Simulation summary

Task: estimate the MACE-MPA-0 (machine-learned potential) result for ZrHf<sub>2</sub>N [Cmmm] (+2.4% uniaxial deformation along [010]).
Answer: mean atomic volume 17.8 A^3/atom

Task: estimate the r2SCAN+rVV10 result for anti-ReO3 Cu<sub>3</sub>N (-1.5% uniaxial deformation along [111]).
Answer: mean atomic volume 13.4 A^3/atom
When unstrained Cu3N (Pm-3m) is measured, the volume is 13.87 Å³/atom (diffraction).

Task: estimate the HSE12s result for FeTa<sub>5</sub> [P4/mmm] (remark: doubtful: it relaxed to a cell whose proportions differ from the given one's by over 8%).
Answer: mean atomic volume 17.6 A^3/atom

Task: estimate the DFT (r2SCAN) result for MnLaSi<sub>2</sub> [Cmcm].
Answer: mean atomic volume 19.7 A^3/atom
Experiment gives MnLaSi2 (Cmcm) a volume of 18.86 Å³/atom (293 K, diffraction).

Task: estimate the DFT (r2SCAN) result for Sr3Y2Ag2O5Se2 [I4/mmm].
Answer: mean atomic volume 18.9 A^3/atom

Q: What does CHGNet 0.3.0 (machine-learned potential) give for Ge<sub>3</sub>SeTe<sub>2</sub> [P3m1]?
A: The mean atomic volume is 26.0 A^3/atom.

Task: estimate the GFN1-xTB (tight binding) result for B<sub>2</sub>NP [Pmc2<sub>1</sub>] ((100) in-plane biaxial strain of -1.2%).
Answer: mean atomic volume 8.6 A^3/atom

Task: estimate the PET-OMAD-S (machine-learned potential) result for TiPbS<sub>3</sub> [P4mm] (remark: doubtful: it relaxed to a cell whose proportions differ from the given one's by over 8%).
Answer: mean atomic volume 22.4 A^3/atom